{"compound": "CS2", "space_group": "P42/mnm", "method": "HLE16", "remark": "doubtful", "CBM effective mass [mₑ]": 2.38}
{"compound": "HfSi2O6", "space_group": "C222", "system": "pressure: 5 GPa", "method": "DFT-r2SCAN", "calculated electronic band gap [eV]": 5.57}
{"compound": "sodium hexafluorozirconate(IV)", "space_group": "P-31m", "expt.": "Na2ZrF6 (P21/c): volume = 13.34 Å³/atom (diffraction)", "method": "MS-B86bl", "average volume per atom [A^3/atom]": 15.0}
{"compound": "In7Te", "space_group": "Fm-3m", "method": "DFT-r2SCAN", "average volume per atom [A^3/atom]": 27.8}
{"compound": "InAlBaPo4", "space_group": "I222", "method": "DFT-HSE06", "calculated electronic band gap [eV]": 1.23}
{"compound": "Ga6K", "space_group": "Pm-3m", "method": "DFT (LDA)", "average volume per atom [A^3/atom]": 30.1}
{"compound": "SnZnMn6N2", "space_group": "P4/mmm", "method": "MS1", "remark": "doubtful", "average volume per atom [A^3/atom]": 12.5}
{"compound": "Zn2In2O5", "space_group": "P-3m1", "system": "lattice fixed to that of Sc2Zn2O5", "expt.": "Zn2In2O5 (phase not stated): band gap = 2.9 eV (3.6e+20 carriers per cm³)", "method": "RS-DDH", "calculated electronic band gap [eV]": 2.79}
{"compound": "Ga4AgNi", "space_group": "P4/mmm", "method": "DFT-HSE06", "density of states within about 0.2 eV of the Fermi energy [states/eV per atom]": 0.259}
{"compound": "ZrTaSnS6", "space_group": "Cm", "method": "optPBE-vdW", "average volume per atom [A^3/atom]": 23.1}
{"compound": "ordered Ba0.5Sr0.5CoO3", "space_group": "P-6m2", "method": "DFT-PBEsol", "magnetization M [μB per atom]": 0.20}
{"compound": "Cs2HfBr5I", "space_group": "I4mm", "method": "rev-vdW-DF2", "calculated electronic band gap [eV]": 2.58}
{"compound": "ScNaV2O7", "space_group": "C2", "method": "DFT-r2SCAN", "CBM effective mass [mₑ]": 1.96}
{"compound": "CsMgIrCl6", "space_group": "P312", "method": "DFT-PBEsol", "average volume per atom [A^3/atom]": 29.4}
{"compound": "dibismuth triselenide", "space_group": "P31c", "system": "+2% biaxial strain parallel to (10-10), zero out-of-plane strain", "expt.": "Bi2Se3 (R-3m): hole mass = 0.25 m_e (1e+19 carriers per cm³, density-of-states, p-type, approximate); unstrained Bi2Se3 (tetradymite type, R-3m): band gap = 0.28 eV", "method": "DFT-HSE06", "calculated minimum direct energy gap [eV]": 1.558, "direction-averaged hole mass m_h (harmonic mean) [mₑ]": 1.392}
{"compound": "TiSnBr6", "space_group": "C2/m", "method": "vdW-DF", "average volume per atom [A^3/atom]": 34.6}
{"compound": "Sn3Hg3S2Te4", "space_group": "P4mm", "system": "lattice fixed to that of Pb3Sn3S2Te4", "method": "TASK", "density of states within about 0.4 eV of the Fermi energy [states/eV per atom]": 0.308}
{"compound": "MgZnS2", "space_group": "Pmc21", "method": "DFT-r2SCAN", "average volume per atom [A^3/atom]": 21.1}
{"compound": "BiInAg2I6", "space_group": "R3", "method": "DFT-PBEsol", "frequency of the lowest Γ-point optical mode (negative values denote imaginary frequencies) [cm^-1]": 21.60}
{"compound": "Pd6Se", "space_group": "R-3m", "method": "PET-OMat-S (machine-learned potential)", "remark": "without LO-TO splitting", "highest-frequency Γ mode without LO–TO splitting [cm^-1]": 212}
{"compound": "AlHg2CuSe4", "space_group": "I-42m", "method": "DFT-HSE06", "calculated electronic band gap [eV]": 0.85}
{"compound": "Pd5NiGe4", "space_group": "Pm", "system": "-1.5% uniaxial strain along [100]", "method": "MACE-MPA-0 (machine-learned potential)", "average volume per atom [A^3/atom]": 15.9}
{"compound": "CuNa2Cl3", "space_group": "I4/mmm", "method": "MACE-MPA-0 (machine-learned potential)", "frequency of the lowest Γ-point optical mode (negative values denote imaginary frequencies) [cm^-1]": -76.72}
{"compound": "GeTiSe3", "space_group": "R-3", "system": "pressure: 4.5 GPa", "method": "sX-LDA", "remark": "doubtful: a missing or small moment may come from starting with too little spin, or none", "magnetization M [μB per atom]": 0.00}
{"compound": "InN", "space_group": "F-43m", "system": "+6.75% shear strain between [110] and [001]", "expt.": "unstrained InN (zincblende, F-43m): band gap = 0.61 eV (direct)", "method": "HSEsol", "calculated minimum direct energy gap [eV]": 0.368, "strain energy per atom [meV/atom]": 21.25, "shear stress σ_s [GPa]": 6.520}
{"compound": "HfCu2Rb2Te4", "space_group": "C2/m", "method": "DFT-HSE06", "remark": "doubtful: it includes the strain energy of another functional's geometry", "E_form [eV per atom]": -0.86}
{"compound": "Cu4Pd5", "space_group": "I4/mmm", "system": "under biaxial strain of -1% in the (100) plane", "method": "DFT-HSE06", "calculated electronic band gap [eV]": 0.00}
{"compound": "AsInS2", "space_group": "R3m", "method": "TPSSh", "average volume per atom [A^3/atom]": 22.8}
{"compound": "AlTa2C MAX phase", "space_group": "P63/mmc", "expt.": "bulk modulus = 251 GPa (MAX phase)", "method": "DFT-PBEsol", "bulk modulus [GPa]": 207}
{"compound": "KTaO2", "space_group": "P63/mmc", "method": "MACE-MPA-0 (machine-learned potential)", "average volume per atom [A^3/atom]": 12.9}
{"compound": "LaAsS4", "space_group": "I41/a", "method": "DFT-r2SCAN", "average volume per atom [A^3/atom]": 23.7}
{"compound": "VBiSe4", "space_group": "Pnna", "system": "lattice fixed to that of BiTaSe4", "method": "DFT-PBEsol", "density of states within about 0.4 eV of the Fermi energy [states/eV per atom]": 0.573, "spin polarization P close to the Fermi level [%]": 27.68, "largest local spin magnetic moment μ_spin [μ_B]": 0.546}